DFT results

HfWGe₂Si₂ in P4mm, #99, on the lattice of NbWGe2Si2 by PBEsol => resistivity ρ at 300 K 18.5 μΩ·cm
Pt₂Si (diplatinum silicide) in I4/mmm, #139, -1% uniaxial strain along [001] by PBEsol => resistivity ρ at 300 K 4.3 μΩ·cm; vs measured: Pt2Si (I4/mmm): resistivity 35.2 μΩ cm (film, 295 K, four-point probe)
Sr₂ZnAl₇ in P4̄m2, #115 by PBEsol => resistivity ρ at 300 K 18.9 μΩ·cm
ZrNiSi₄ in R3̄m, #166 by PBEsol => resistivity ρ at 300 K 27.4 μΩ·cm
LaAg₂Si₂ in I4/mmm, #139 by r2SCAN => resistivity ρ at 300 K 14.7 μΩ·cm
IrO2 in P42/mnm, +2% uniaxial strain along [100], other dimensions held by r2SCAN => resistivity ρ at 300 K 9.3 μΩ·cm; vs measured: unstrained IrO2 (P42/mnm): resistivity 30 μΩ cm (295 K)
NiAl₅ in I4/mcm, #140 by r2SCAN => resistivity ρ at 300 K 14.1 μΩ·cm
HfTi₂Ru in P4/mmm, #123 by r2SCAN => resistivity ρ at 300 K 30.2 μΩ·cm
RuRhAl₂ in Fm3̄m, #225, on the lattice of RuNiAl2 by PBEsol => resistivity ρ at 300 K 2.4 μΩ·cm
Mg₂CoAl₃ in P6₃/mmc, #194 by PBEsol => resistivity ρ at 300 K 26.5 μΩ·cm
Mg₃AuCu₂ in P3̄m1, #164 by r2SCAN => resistivity ρ at 300 K 5.4 μΩ·cm
CaLuZn in I4mm, #107 by PBEsol => resistivity ρ at 300 K 46.9 μΩ·cm
TiRh₄Zn₂Ge in P4/mmm, #123 by r2SCAN => resistivity ρ at 300 K 12.2 μΩ·cm
Mg2LaPd2 in I4/mmm by r2SCAN => resistivity ρ at 300 K 14.1 μΩ·cm
Sc2SbSe in P4/mmm by PBEsol => resistivity ρ at 300 K 32.6 μΩ·cm
Mo₆IrPt in P4/mmm, #123 by r2SCAN => resistivity ρ at 300 K 21.1 μΩ·cm
TaWMo₂As₄ in Amm2, #38, on the lattice of TaWMo2P4 by PBEsol => resistivity ρ at 300 K 17.9 μΩ·cm
Nb₄CN₃ in Pmm2, #25 by PBEsol => resistivity ρ at 300 K 20.4 μΩ·cm
BaCo₂GeP in I4mm, #107 by PBEsol => resistivity ρ at 300 K 25.6 μΩ·cm
LaAlGe₂ in P3̄m1, #164 by PBEsol => resistivity ρ at 300 K 69.5 μΩ·cm
LaB₂C₂ in I4/mcm, #140, on the lattice of YB2C2 by r2SCAN => resistivity ρ at 300 K 10.7 μΩ·cm
TaTiN2 in P321, on the lattice of TaMoN2 by PBEsol => resistivity ρ at 300 K 40.5 μΩ·cm
CaF2-type cobalt disilicide, +3% biaxial strain in the (110) plane, other dimensions held by PBEsol => resistivity ρ at 300 K 11.7 μΩ·cm; vs measured: unstrained CoSi2 (Fm-3m): resistivity 15 μΩ cm (single crystal, 298 K, high residual resistivity from defects)
SrPdZn2In in Imm2 by r2SCAN => resistivity ρ at 300 K 22.8 μΩ·cm
Ta₃CN₂ in Cm, #8 by r2SCAN => resistivity ρ at 300 K 26.3 μΩ·cm
CaNiSn₂Ge in I4mm, #107 by PBEsol => resistivity ρ at 300 K 23.6 μΩ·cm
Zr2InSn in P4/mmm by PBEsol => resistivity ρ at 300 K 18.3 μΩ·cm
VTi₃C₄ in Cmmm, #65 by r2SCAN => resistivity ρ at 300 K 25.5 μΩ·cm
CuAgSn in P4/nmm, #129 by PBEsol => resistivity ρ at 300 K 7.8 μΩ·cm
LuCoBN in P4/nmm, #129, on the lattice of YCoBN by r2SCAN => resistivity ρ at 300 K 17.8 μΩ·cm
TaMoCuPt in Pmmm, #47 by PBEsol => resistivity ρ at 300 K 24.1 μΩ·cm
Ru5Ge2Si3 in P4/mmm by PBEsol => resistivity ρ at 300 K 5.2 μΩ·cm